DFT results

[DD-RSH-CAM] SO3 in P21/c: strong optical absorption onset E_onset at 10 μm⁻¹ = 11.60 eV, optical reflectivity at a wavelength of 589 nm = 4.379 %, refractive index n (λ = 589 nm) = 1.529, extinction coefficient at 589 nm = 0.000, refractive index n (λ = 193 nm) = 1.599, extinction coefficient at 193 nm = 0.000
[r²SCAN+rVV10] VPtSe2Te2 in P-3m1: formation energy = -0.44 eV per atom
[r²SCAN-L] cubic antiperovskite Ca3GeO in Pm-3m, at 3 GPa: calculated bandgap energy = 0.17 eV; vs experimental value: Ca3GeO (Imma): optical gap 0.8 eV (from a Tauc plot for a direct gap, at room temperature, by diffuse reflectance, on a pressed powder)
[SevenNet-l3i5 (machine-learned potential)] Pb2Y2ZnW2O12 in R-3, +1% biaxial strain in the (0001) plane: strain energy = 2.001 meV per atom, average in-plane normal stress (+ tensile, − compressive) = 2.377 GPa
[r2SCAN meta-GGA] Co3Sn2 in P4/mmm, on the lattice of Co3Ga2: mean NN distance = 2.452 angstrom, average Sn-site bond length (8 nearest neighbors) = 2.502 angstrom
[DFT-LDA] Sc2Bi2Sb2Te9 in Cm, at 1 GPa: calculated E_g^dir = 0.710 eV
[HSE06+D3] Bi2Te3 in C2: m_e* = 0.12 mₑ; vs experimental value: Bi2Te3 (tetradymite, R-3m): electron mass 0.58 m_e (density-of-states)
[r2SCAN meta-GGA] MgZnMo2N4 in P-3m1: lattice parameter a = 2.902 angstrom, unit cell dimension c = 10.83 angstrom, theoretical density = 7.094 g cm⁻³, mean NN distance = 2.137 angstrom, minimum first-shell coordination distance d_min of Mo = 2.117 angstrom, longest Mo bond length in the first coordination shell = 2.127 angstrom